r2SCAN run on CsGdTe4 (P4/nbm, #125) finished: V/N = 38.2 Å3/atom
EAM (force field) run on Ni5PdFe2 (I4/mmm) finished: V/N = 11.7 Å3/atom
TM run on TaMo2B2 (P4/mbm, #127) finished: V/N = 11.7 Å3/atom
PET-OMat-S (machine-learned potential) run on CaFe3O5 (Cmcm, #63) finished: V/N = 11.1 Å3/atom; vs experiment: volume = 10.62 Å³/atom (diffraction)
HSE06 run on BaLaAgS3 (P21/m, #11) finished: V/N = 25.4 Å3/atom
r²SCAN-L run on ZrV2Ga4 (I4/mmm) finished: V/N = 15.3 Å3/atom
r2SCAN run on CaCu4Zn2 (I4/mmm) finished: V/N = 14.7 Å3/atom
PBEsol run on MgTiIrGa (F-43m, #216) finished: V/N = 14.7 Å3/atom
HSE06+D3 run on CuBiSeTe (R-3m, #166) finished: V/N = 26.8 Å3/atom
SevenNet-l3i5 (machine-learned potential) run on Sr2CuO2ClI (I4mm, #107) finished: V/N = 22.6 Å3/atom
r2SCAN run on SrCaAu2In2 (C2/m, #12) finished: V/N = 25.7 Å3/atom
BEEF-vdW run on alpha-WB (I41/amd, #141) finished: V/N = 10.5 Å3/atom; vs experiment: volume = 10.27 Å³/atom (diffraction)